Computed values

Compound; Symmetry; Case; experiment; Functional; Result
Ag2PdSn; Pm; -; -; DFT-PBE; "density 10.01 g/cm³; mean distance to the nearest neighbour 2.855 Å; lattice constant a 5.224 Å; lattice constant b 4.763 Å; lattice constant c 5.879 Å; β of the conventional cell 90.76 °"
Ba2SrCaTi4O12; I4/mmm, tetragonal; biaxially strained by -2% in the (110) plane; -; PBE0; computed band gap 4.1 eV
YPtSb; F-43m; -; band gap = 0.16 eV (high-temperature resistivity); revTPSS; computed smallest direct gap 0.471 eV
TiHfS4; P-3m1, trigonal; -; -; PBE+D3(BJ); volume 20 Å³/atom
Fe7Pt8Mn; Cmmm; -; -; DFT-PBEsol; "density 15.45 g/cm³; mean distance to the nearest neighbour 2.647 Å; lattice constant a 10.80 Å; lattice constant b 14.83 Å; lattice constant c 2.692 Å; mean distance from the Mn site to its 12 nearest neighbours 2.687 Å"
In9Ga3Se6TeS5; P31m, trigonal; biaxially strained by -1% in the (0001) plane; -; PET-OMAD-S+D3(BJ) (machine-learned potential); volume 25 Å³/atom
Si2CGe; Cm, monoclinic; -; -; DFT-PBEsol; "lattice constant a 18.45 Å; lattice constant b 3.430 Å; lattice constant c 6.022 Å; density 3.895 g/cm³; mean distance to the nearest neighbour 2.018 Å; β of the conventional cell 109.0 °"
MgBe2As2; P-3m1, trigonal; -; -; DFT-PBEsol; static permittivity 19